When WMoN2 (R3) is calculated with r2SCAN, the N(E) within ~0.4 eV of EF is 0.433 states/eV per atom.
When trigonal ScTiN2 (P-3m1) is calculated with AM05, the N(E) within ~0.4 eV of EF is 0.259 states/eV per atom.
We ran BLYP on PtPb3P2 (P1) and found that its N(E) within ~0.4 eV of EF is 0.368 states/eV per atom.
We ran GFN1-xTB (tight binding) on trigonal PbSi3C2Ge2 (P3m1) (using the SnSi3C2Ge2 cell parameters) and found that its N(E) within ~0.4 eV of EF is 0.297 states/eV per atom.
We ran optB86b-vdW on hexagonal LuMn6Sn4Ge2 (P6/mmm) and found that its N(E) within ~0.4 eV of EF is 0.595 states/eV per atom, its spin polarization ratio near the Fermi energy is -9.97 % and its largest on-site spin moment is 2.155 μ_B.
We ran PBE+D3(BJ) on Nb4SSe7 (Pm) (remark: doubtful) and found that its N(E) within ~0.4 eV of EF is 0.693 states/eV per atom.
When rhombohedral Hf3Ni4 (R-3) (using the Ti3Ni4 cell parameters) is calculated with r2SCAN, the N(E) within ~0.4 eV of EF is 0.528 states/eV per atom.
When orthorhombic SbB7N8 (Amm2) is calculated with SCAN (remark: doubtful), the N(E) within ~0.4 eV of EF is 0.163 states/eV per atom.
When Nb6AsP5 (Imm2) is calculated with PBEsol, the N(E) within ~0.4 eV of EF is 0.264 states/eV per atom.
When rhombohedral TaNb6N7 (R-3) is calculated with LDA, the N(E) within ~0.4 eV of EF is 0.427 states/eV per atom.
We ran PBEsol on hexagonal BaEuRu4Al6 (P6/mmm) and found that its N(E) within ~0.4 eV of EF is 1.012 states/eV per atom, its spin polarization ratio near the Fermi energy is 32.96 % and its largest on-site spin moment is 6.502 μ_B.
We ran WC on HfNb2N3 (P2/m) and found that its N(E) within ~0.4 eV of EF is 0.404 states/eV per atom.
When Co (Fm-3m) (spins ferromagnetic) is calculated with PBEsol, the N(E) within ~0.4 eV of EF is 1.144 states/eV per atom, the spin polarization ratio near the Fermi energy is -61.17 % and the largest on-site spin moment is 1.618 μ_B. As measured, Co (cubic close-packed (fcc), nanocrystalline, Fm-3m) has an ordered moment of 1.8 μB (film, 21.6 nm, for Co, 300 K, SQUID magnetometry).
When AlBP2 (C2/m) (+1% uniaxial strain along [010]) is calculated with rev-vdW-DF2, the N(E) within ~0.4 eV of EF is 0.084 states/eV per atom, the strain-induced change in total energy is 1.071 meV per atom and the longitudinal stress in uniaxial tension (+) or compression (−) is 2.292 GPa.
When tetragonal HfNb3S8 (I-42m) is calculated with GFN1-xTB (tight binding), the N(E) within ~0.4 eV of EF is 1.209 states/eV per atom.
When orthorhombic Ba2LaLi3O7 (Pmmm) is calculated with vdW-DF2 (remark: doubtful), the N(E) within ~0.4 eV of EF is 0.948 states/eV per atom.
We ran PBE+D3(BJ) on monoclinic Zr2Sn3Se10 (C2/m) (remark: doubtful) and found that its N(E) within ~0.4 eV of EF is 0.233 states/eV per atom.
We ran vdW-DF-cx on monoclinic Co2ZnO3 (C2/m) (FM state) and found that its N(E) within ~0.4 eV of EF is 0.811 states/eV per atom, its spin polarization ratio near the Fermi energy is -74.22 % and its largest on-site spin moment is 2.554 μ_B.
We ran PBEsol on MnWO4 (Cmmm) (spins alternating (010) planes) and found that its N(E) within ~0.4 eV of EF is 0.365 states/eV per atom, its largest on-site spin moment is 3.311 μ_B and its energy relative to the FM-initialized state is -67.66 meV per Mn atom. When MnWO4 (P2/c) is measured, the ordered moment is 4.6 μB (for Mn, at a low temperature, by neutron powder diffraction, on a polycrystal).
We ran revTPSS on orthorhombic HfVO4 (Pmc21) and found that its N(E) within ~0.4 eV of EF is 0.175 states/eV per atom, its spin polarization ratio near the Fermi energy is 86.48 % and its largest on-site spin moment is 1.006 μ_B.
We ran MS2 on cubic perovskite SrCoO3 (Pm-3m) (no spin) (remark: doubtful) and found that its N(E) within ~0.4 eV of EF is 0.926 states/eV per atom.
When L12 Pt3Mn (Pm-3m) (spin-restricted) is calculated with LDA, the N(E) within ~0.4 eV of EF is 1.816 states/eV per atom and the energy relative to the FM-initialized state is 971.5 meV per Mn atom.
When orthorhombic Ti3WSi8 (Amm2) is calculated with PBE, the N(E) within ~0.4 eV of EF is 0.425 states/eV per atom.
When hexagonal Co2PtNiP2 (P-62m) is calculated with PBE, the N(E) within ~0.4 eV of EF is 0.561 states/eV per atom.